LiFeHf₂O₆ in Amm2 by LAK (remark: not the ground state; doubtful) => harmonic average of the effective mass of holes over crystal directions 1.852 m0
Nb₇Co₆ μ phase, -2% biaxial strain in the (0001) plane by PET-MAD-S 1.6 (machine-learned potential) => mean atomic volume 13.9 Å3/atom
anatase IrO₂ by MACE-MPA-0 (machine-learned potential) => mean atomic volume 12.9 Å3/atom [experiment: IrO2 (P42/mnm): volume 10.68 Å³/atom (diffraction)]
NbO₂ in Pbca, -1% biaxial strain in the (001) plane by MACE-MPA-0 (machine-learned potential) => energy difference ΔE with respect to the unstrained lattice 2.320 meV/atom, direction-averaged in-plane stress σip (positive for tension) -3.193 GPa